First-principles data

Formula, Symmetry, System, lab value, Theory, Remark, Highest optical phonon frequency at Γ [cm⁻¹]
AgBrCl, P2₁/m, "+2% uniaxial strain along [010], other dimensions held", -, r2SCAN+D3(BJ), without LO-TO splitting, 234
LaAlO3, Imma, -, -, r2SCAN meta-GGA, without LO-TO splitting, 767
NaLi2AcP2, P-3m1, "-4.5% biaxial strain in the (0001) plane, other dimensions held", -, DFT (PBEsol), without LO-TO splitting, 443
Ag₂SiSe₃, Imm2, -, -, DFT (PBEsol), without LO-TO splitting, 437
La₄S₂TeSeH₄, C2/m, "+2.4% biaxial strain in the (001) plane, other dimensions held", -, DFT (PBEsol), without LO-TO splitting, 1045
Na₂HgSiS₃Te, Cm, -, -, HSE06 hybrid DFT, without LO-TO splitting, 545
Sr₂ThLi₂Se₅, C2/m, on the lattice of Sr2ThLi2S5, -, DFT (PBEsol), without LO-TO splitting, 478
BaCu₂In, R3̄m, -, -, HSE06 hybrid DFT, without LO-TO splitting, 182
NaCl-type InP, -, -0.75% uniaxial strain along [111], "InP (F-43m): highest zone-centre phonon = 304 cm⁻¹ (at room temperature, by Raman scattering, on a single crystal)", HSE06 hybrid DFT, without LO-TO splitting, 154
Ti₄Fe, I4/m, +0.8% biaxial strain in the (001) plane, -, EAM (force field), without LO-TO splitting, 297
L12 Ag₃In, -, "+1% uniaxial strain along [111], other dimensions held", -, PET-OMAD-S (machine-learned potential), without LO-TO splitting, 155
ordered Mg₀.₅Zn₀.₅O, P6̄m2, +2.4% uniaxial strain along [1-100], -, DFT (PBEsol), without LO-TO splitting, 499
HfPdSi, Pnma, -, -, PET-OMAD-S (machine-learned potential), without LO-TO splitting, 359
W₃SSe₅, P3m1, -, -, GFN1-xTB (tight binding), without LO-TO splitting, 372
B3As2Sb, I-4m2, +4.5% shear strain between [001] and [110], -, DFT (PBEsol), without LO-TO splitting, 693
MnInGaTe₄, I4̄, on the lattice of MgInGaTe4, -, r2SCAN meta-GGA, without LO-TO splitting, 201